Relaxed structures from a DFT study of Se on S's site in HfS2 (P-3m1)

They can include metastable forms and reference structures, such as a clean host or a free molecule. Learned potentials proposed many of the starting structures, and made any amorphous part.

A periodic cell (Hf18S35Se), relaxed in r2SCAN+rVV10 with forces of up to 0.16 eV/Å left:
54
Lattice="10.8913 0 0 5.4457 9.4321 0 0 0 11.7602" pbc="T T T"
S 3.639 2.1 1.414
S 7.26 2.096 1.413
S 5.451 5.245 1.416
S 12.713 5.249 1.415
S 9.077 5.25 1.417
S 7.272 8.383 1.418
S 10.898 8.39 1.416
S 14.519 8.386 1.415
Se 10.898 2.102 1.606
S 9.081 1.05 4.463
S 1.819 1.051 4.457
S 5.45 1.05 4.451
S 3.634 4.195 4.451
S 7.267 4.194 4.451
S 10.897 4.195 4.458
S 5.452 7.342 4.452
S 9.082 7.341 4.452
S 12.71 7.341 4.453
Hf 0.006 0 5.888
Hf 3.633 0.005 5.881
Hf 7.258 0 5.883
Hf 1.82 3.148 5.886
Hf 5.449 3.147 5.878
Hf 9.078 3.146 5.886
Hf 3.636 6.291 5.878
Hf 7.268 6.29 5.878
Hf 10.894 6.291 5.883
S 3.638 2.099 7.311
S 7.263 2.099 7.311
S 10.896 2.099 7.313
S 5.451 5.242 7.306
S 9.079 5.246 7.312
S 12.712 5.245 7.31
S 7.268 8.384 7.311
S 10.894 8.386 7.312
S 14.525 8.386 7.308
S 1.813 1.055 10.325
S 5.45 1.054 10.315
S 9.089 1.057 10.326
S 3.643 4.203 10.314
S 7.262 4.2 10.316
S 10.895 4.191 10.325
S 5.45 7.337 10.315
S 9.083 7.343 10.316
S 12.71 7.339 10.316
Hf 3.636 0.006 11.748
Hf 7.267 0.007 11.739
Hf 1.834 3.157 11.731
Hf 9.068 3.161 11.741
Hf 7.267 6.295 11.746
Hf 5.449 9.416 11.741
Hf 5.451 3.146 11.751
Hf 3.635 6.292 11.752
Hf 10.897 6.3 11.75

A periodic cell (Hf18S35Se, charge +2), relaxed in r2SCAN+rVV10:
54
Lattice="10.8913 0 0 5.4457 9.4321 0 0 0 11.7602" pbc="T T T"
Hf 7.243 0.023 0.016
Hf 10.894 6.347 0.03
Hf 14.498 6.331 0.013
Hf 7.273 6.34 0.06
S 12.698 5.197 1.305
S 7.283 2.182 1.401
S 5.413 5.193 1.426
S 9.107 5.199 1.438
S 7.239 8.327 1.443
S 10.841 8.444 1.431
S 14.547 8.435 1.419
S 2.874 2.012 1.547
Se 11.477 1.978 1.686
S 12.718 7.325 4.445
S 1.834 1.012 4.547
S 5.445 1.031 4.458
S 9.104 1.031 4.458
S 3.629 4.177 4.464
S 7.273 4.18 4.452
S 10.918 4.185 4.473
S 5.454 7.338 4.46
S 9.093 7.337 4.464
Hf 1.829 3.133 5.934
Hf 5.457 3.132 5.888
Hf 9.089 3.135 5.891
Hf 3.641 6.282 5.885
Hf 7.272 6.283 5.881
Hf 10.908 6.287 5.893
Hf 5.449 9.409 5.944
Hf 9.103 9.409 5.946
Hf 12.716 9.419 5.886
S 7.273 2.08 7.328
S 5.458 5.229 7.322
S 9.084 5.234 7.324
S 12.721 5.244 7.341
S 14.514 8.368 7.348
S 3.659 2.09 7.354
S 10.888 2.089 7.352
S 7.274 8.35 7.356
S 10.924 8.37 7.356
S 1.793 1.01 10.2
S 3.739 4.248 10.228
S 7.287 4.217 10.238
S 10.786 4.271 10.217
S 5.476 7.282 10.305
S 9.034 7.328 10.32
S 12.694 7.397 10.33
S 5.363 1.107 10.407
S 9.111 1.095 10.367
Hf 12.711 3.258 11.336
Hf 5.58 3.265 11.642
Hf 5.451 9.349 11.646
Hf 9.023 3.244 11.658
Hf 9.003 9.388 11.706

A periodic cell (Hf36S71Se), relaxed in r2SCAN+rVV10:
108
Lattice="10.8913 -6.2881 -5.8801 0 12.5762 -5.8801 10.8913 6.2881 5.8801" pbc="T T T"
S 10.89 -2.099 -7.317
S 9.075 1.053 -7.321
S 12.707 1.053 -7.321
S 7.26 4.196 -7.313
S 10.891 4.199 -7.313
S 14.522 4.196 -7.314
S 5.448 7.335 -7.314
S 9.075 7.336 -7.3
S 12.707 7.336 -7.3
S 16.334 7.335 -7.314
S 3.633 10.478 -7.321
S 7.266 10.478 -7.313
S 10.891 10.482 -7.3
S 14.516 10.478 -7.314
S 18.149 10.478 -7.321
Hf 10.891 0.004 -5.888
Hf 9.076 3.146 -5.883
Hf 12.706 3.146 -5.884
Hf 7.259 6.288 -5.873
Hf 10.891 6.288 -5.868
Hf 14.523 6.288 -5.874
Hf 5.446 9.432 -5.884
Hf 9.075 9.433 -5.869
Hf 12.707 9.433 -5.869
Hf 16.336 9.432 -5.884
Hf 10.891 12.579 -5.874
S 9.071 -1.04 -4.458
S 12.711 -1.04 -4.459
S 7.26 2.098 -4.45
S 10.891 2.096 -4.451
S 14.522 2.098 -4.451
S 3.631 8.383 -4.45
S 18.15 8.383 -4.45
S 1.819 11.521 -4.458
S 5.444 11.529 -4.451
S 16.338 11.529 -4.452
S 19.963 11.521 -4.459
S 5.442 5.239 -4.445
S 9.074 5.236 -4.441
S 12.708 5.236 -4.442
S 16.34 5.239 -4.445
S 7.255 8.386 -4.441
S 10.891 8.385 -4.437
S 14.526 8.386 -4.442
S 9.073 11.532 -4.442
S 12.709 11.533 -4.442
Se 10.891 -4.191 -4.29
S 5.449 1.047 -1.441
S 9.079 1.047 -1.434
S 12.703 1.047 -1.434
S 16.333 1.047 -1.441
S 1.812 1.051 -1.437
S 19.97 1.051 -1.438
S 3.644 4.2 -1.445
S 7.266 4.194 -1.439
S 10.891 4.193 -1.436
S 14.516 4.194 -1.439
S 18.138 4.2 -1.445
S 5.449 7.341 -1.439
S 9.077 7.338 -1.437
S 12.705 7.337 -1.437
S 16.332 7.341 -1.439
S 7.261 10.481 -1.436
S 10.891 10.48 -1.437
S 14.521 10.48 -1.436
S 9.074 13.618 -1.439
S 12.708 13.618 -1.439
S 10.891 16.753 -1.445
Hf 3.633 -0.001 -0.007
Hf 7.261 0 -0.003
Hf 14.521 0 -0.004
Hf 18.149 -0.001 -0.008
Hf 5.452 3.144 -0.006
Hf 9.077 3.145 -0.003
Hf 12.705 3.145 -0.003
Hf 16.33 3.144 -0.006
Hf 1.834 3.155 -0.023
Hf 19.947 3.156 -0.022
Hf 3.632 6.294 -0.007
Hf 7.262 6.289 -0.004
Hf 10.891 6.289 -0.003
Hf 14.52 6.289 -0.004
Hf 18.149 6.294 -0.007
Hf 5.446 9.433 -0.003
Hf 9.076 9.433 -0.003
Hf 12.706 9.432 -0.002
Hf 16.335 9.433 -0.003
Hf 7.261 12.576 -0.003
Hf 10.891 12.575 -0.003
Hf 14.521 12.576 -0.003
Hf 9.072 15.715 -0.007
Hf 12.71 15.715 -0.006
S 3.639 2.097 1.422
S 7.262 2.096 1.43
S 10.891 2.1 1.435
S 14.52 2.096 1.43
S 18.142 2.097 1.422
S 5.446 5.242 1.427
S 9.076 5.242 1.431
S 12.706 5.242 1.431
S 16.335 5.241 1.427
S 7.261 8.384 1.43
S 10.891 8.384 1.431
S 14.52 8.384 1.431
S 9.076 11.528 1.431
S 12.705 11.528 1.431
S 10.891 14.672 1.427
Hf 10.891 6.266 5.858

A periodic cell (Hf18S35Se), relaxed in HSE06 with forces of up to 0.18 eV/Å left:
54
Lattice="10.8913 0 0 5.4457 9.4321 0 0 0 11.7602" pbc="T T T"
S 3.644 2.099 1.417
S 7.256 2.097 1.418
S 5.45 5.245 1.42
S 9.078 5.255 1.423
S 12.715 5.253 1.421
S 7.272 8.38 1.422
S 10.897 8.389 1.42
S 14.521 8.383 1.418
Se 10.898 2.104 1.577
S 9.081 1.052 4.449
S 3.632 4.195 4.448
S 7.271 4.194 4.448
S 5.448 7.344 4.447
S 9.082 7.338 4.449
S 12.711 7.342 4.447
S 5.453 1.049 4.451
S 1.818 1.05 4.455
S 10.895 4.196 4.454
Hf 3.634 0.002 5.881
Hf 7.269 0.001 5.883
Hf 10.89 0.003 5.887
Hf 1.817 3.148 5.886
Hf 5.45 3.149 5.878
Hf 9.08 3.14 5.885
Hf 3.635 6.292 5.878
Hf 7.263 6.292 5.877
Hf 10.898 6.292 5.883
S 3.637 2.099 7.311
S 7.262 2.1 7.314
S 10.897 2.099 7.319
S 5.448 5.244 7.31
S 9.078 5.243 7.31
S 12.714 5.244 7.314
S 7.263 8.386 7.313
S 10.899 8.389 7.314
S 14.527 8.381 7.319
S 1.813 1.058 10.325
S 5.449 1.052 10.315
S 9.091 1.058 10.326
S 3.645 4.203 10.311
S 7.258 4.202 10.312
S 10.895 4.187 10.326
S 5.45 7.334 10.315
S 9.083 7.341 10.314
S 12.709 7.34 10.313
Hf 7.267 0.005 11.743
Hf 1.839 3.161 11.736
Hf 9.061 3.164 11.743
Hf 7.268 6.293 11.748
Hf 5.451 9.415 11.744
Hf 3.635 0.003 11.75
Hf 5.451 3.147 11.751
Hf 10.898 6.297 11.751
Hf 14.523 6.292 11.752

A periodic cell (Hf18S35Se, charge +2), relaxed in HSE06:
54
Lattice="10.8913 0 0 5.4457 9.4321 0 0 0 11.7602" pbc="T T T"
Hf 7.243 0.031 0.026
Hf 14.496 6.333 0.019
Hf 10.897 6.35 0.033
Hf 7.274 6.34 0.071
S 12.698 5.183 1.302
S 7.286 2.19 1.404
S 5.412 5.192 1.433
S 9.109 5.199 1.443
S 10.841 8.445 1.439
S 14.546 8.437 1.427
S 7.232 8.332 1.456
S 2.843 2.014 1.551
Se 11.476 1.975 1.686
S 7.275 4.177 4.443
S 12.719 7.323 4.445
S 1.833 1.016 4.538
S 5.443 1.032 4.454
S 9.107 1.033 4.452
S 3.629 4.169 4.455
S 10.919 4.178 4.464
S 5.457 7.338 4.459
S 9.094 7.337 4.462
Hf 1.83 3.134 5.933
Hf 5.459 3.133 5.883
Hf 9.089 3.135 5.886
Hf 3.645 6.272 5.881
Hf 7.275 6.276 5.878
Hf 10.906 6.278 5.889
Hf 5.45 9.412 5.944
Hf 9.1 9.412 5.944
Hf 12.719 9.424 5.88
S 7.274 2.084 7.326
S 5.462 5.227 7.322
S 9.085 5.23 7.325
S 12.722 5.243 7.341
S 10.926 8.366 7.347
S 14.514 8.362 7.341
S 3.661 2.092 7.354
S 10.888 2.092 7.352
S 7.274 8.346 7.354
S 1.793 1 10.2
S 7.295 4.226 10.236
S 3.744 4.252 10.229
S 10.78 4.279 10.214
S 5.477 7.275 10.306
S 9.032 7.33 10.327
S 12.696 7.402 10.335
S 5.357 1.113 10.418
S 9.109 1.095 10.367
Hf 12.709 3.255 11.325
Hf 5.589 3.274 11.64
Hf 5.449 9.344 11.647
Hf 9.028 3.245 11.66
Hf 8.998 9.387 11.721

A periodic cell (Hf18S35Se), relaxed in DD-RSH-CAM with forces of up to 0.16 eV/Å left:
54
Lattice="10.8913 0 0 5.4457 9.4321 0 0 0 11.7602" pbc="T T T"
S 3.639 2.1 1.423
S 7.261 2.096 1.422
S 5.451 5.245 1.424
S 12.713 5.249 1.423
S 9.078 5.251 1.425
S 7.273 8.384 1.426
S 10.898 8.39 1.424
S 14.519 8.387 1.424
Se 10.899 2.102 1.614
S 5.45 1.05 4.442
S 1.819 1.051 4.448
S 3.634 4.195 4.442
S 7.267 4.193 4.443
S 10.897 4.195 4.449
S 5.451 7.342 4.444
S 9.082 7.341 4.443
S 12.709 7.341 4.444
S 9.081 1.05 4.454
Hf 0.006 0 5.888
Hf 3.633 0.006 5.88
Hf 7.258 0 5.883
Hf 1.82 3.148 5.886
Hf 5.449 3.147 5.878
Hf 9.078 3.145 5.886
Hf 3.636 6.291 5.877
Hf 7.268 6.29 5.878
Hf 10.894 6.291 5.883
S 3.638 2.099 7.32
S 7.263 2.099 7.319
S 10.896 2.099 7.321
S 5.451 5.242 7.314
S 9.079 5.246 7.32
S 12.712 5.245 7.318
S 7.269 8.384 7.319
S 10.894 8.386 7.321
S 14.525 8.386 7.317
S 1.813 1.055 10.317
S 5.449 1.053 10.307
S 9.089 1.057 10.317
S 3.643 4.203 10.306
S 7.262 4.2 10.308
S 10.894 4.191 10.317
S 5.45 7.336 10.307
S 9.083 7.343 10.308
S 12.71 7.339 10.308
Hf 3.636 0.006 11.748
Hf 7.267 0.007 11.739
Hf 1.834 3.157 11.732
Hf 9.068 3.161 11.741
Hf 7.267 6.295 11.746
Hf 5.449 9.416 11.741
Hf 5.451 3.146 11.751
Hf 3.635 6.292 11.752
Hf 10.897 6.3 11.75

A periodic cell (Hf18S35Se, charge +2), relaxed in DD-RSH-CAM with forces of up to 0.10 eV/Å left:
54
Lattice="10.8913 0 0 5.4457 9.4321 0 0 0 11.7602" pbc="T T T"
Hf 7.242 0.033 0.025
Hf 10.898 6.349 0.033
Hf 14.498 6.332 0.02
Hf 7.271 6.34 0.073
S 12.699 5.177 1.298
S 7.286 2.192 1.4
S 5.41 5.191 1.431
S 9.11 5.197 1.437
S 10.839 8.448 1.434
S 14.548 8.441 1.421
S 2.842 2.015 1.545
S 7.232 8.334 1.456
Se 11.482 1.972 1.683
S 7.274 4.18 4.449
S 12.718 7.324 4.442
S 1.833 1.016 4.537
S 5.444 1.027 4.46
S 9.106 1.027 4.459
S 3.629 4.174 4.465
S 10.921 4.179 4.471
S 5.457 7.339 4.461
S 9.093 7.338 4.465
Hf 1.831 3.133 5.937
Hf 5.46 3.131 5.884
Hf 9.088 3.133 5.887
Hf 3.642 6.283 5.881
Hf 7.274 6.281 5.879
Hf 10.909 6.285 5.889
Hf 5.451 9.408 5.947
Hf 9.1 9.409 5.948
Hf 12.717 9.416 5.882
S 7.274 2.077 7.323
S 5.457 5.228 7.319
S 9.088 5.231 7.321
S 12.723 5.246 7.34
S 14.513 8.366 7.345
S 3.662 2.091 7.356
S 10.888 2.091 7.352
S 7.275 8.348 7.359
S 10.927 8.367 7.352
S 1.793 0.999 10.2
S 7.296 4.224 10.234
S 3.746 4.255 10.223
S 10.776 4.281 10.208
S 5.478 7.274 10.306
S 9.03 7.328 10.328
S 12.698 7.401 10.338
S 5.355 1.114 10.418
S 9.11 1.095 10.368
Hf 12.707 3.256 11.314
Hf 5.587 3.274 11.64
Hf 5.45 9.343 11.645
Hf 9.031 3.243 11.66
Hf 8.997 9.386 11.718
